Calculated properties

As measured, unstrained In2Ge2O7 (C2/m) has a band gap of 4.43 eV. At the vdW-DF-cx level, thortveitite-type In2Ge2O7 (C2/m) (-3.6% biaxial strain in the (100) plane, other dimensions held) shows a calculated band gap of 2.09 eV.
According to r2SCAN, IrCoTa₂Si₂ (P4̄m2) has a calculated band gap of 1.16 eV.
At the PBEsol level, ordered Sn₀.₆₂₅Si₀.₃₇₅ (P4̄m2) (remark: without LO-TO splitting) shows a top optical phonon of 381 cm-1.
At the PBEsol level, ordered Ta₀.₅Nb₀.₅W₃ (Cmmm) (remark: doubtful: it relaxed to a cell whose proportions differ from the given one's by over 8%) shows an energy of formation of -0.08 eV/atom.
At the r2SCAN level, CoZnKH₆ (P312) (at 10 gigapascals) shows a volume of 8.9 Å³/atom.
At the PET-OMat-S (machine-learned potential) level, Ba4SnGeBi4 (Cm) (+2.4% biaxial strain in the (010) plane, other dimensions held) shows an energy relative to the unstrained cell of 8.093 meV/atom and a mean in-plane stress, positive in tension of 1.288 GPa.
According to HSE06, ZnHgMg₂S₄ (Cm) (-3% equibiaxial strain in (010)) has a calculated smallest direct gap of 2.517 eV, a median energy of the optical transitions of 7.573 eV, an energy relative to the unstrained cell of 13.43 meV/atom and a mean in-plane stress, positive in tension of -3.063 GPa.
According to HSE06, Ni₂RhMo (P4/mmm) has an energy of formation of 0.05 eV/atom.
Experiment gives unstrained C7H11NO5 (P-1) a volume of 9.05 Å³/atom (295 K, diffraction). At the rVV10 level, C7H11NO5 (P-1) (-2% uniaxial strain along [010]) shows a volume of 8.6 Å³/atom.
According to AM05, ordered SrTe₀.₂₅Se₀.₇₅ (Imma) (remark: doubtful: it includes the strain energy of another functional's geometry) has an energy of formation of -1.93 eV/atom.
When SiO2 (amorphous) is measured, the electron mass is 0.5 m_e (film, tunnelling effective mass, thermally grown thin oxide, Fowler-Nordheim tunnelling). According to PBEsol, alpha-cristobalite SiO₂ (P4₁2₁2) (shear strain of +4.5% between the [001] and [100] directions) has a mean electron mass of 0.55 m_e.
According to PET-MAD-S 1.6 (machine-learned potential), ZnPdZr₂ (Fm3̄m) has a lowest optical phonon at the zone centre (negative if imaginary) of 70.79 cm⁻¹.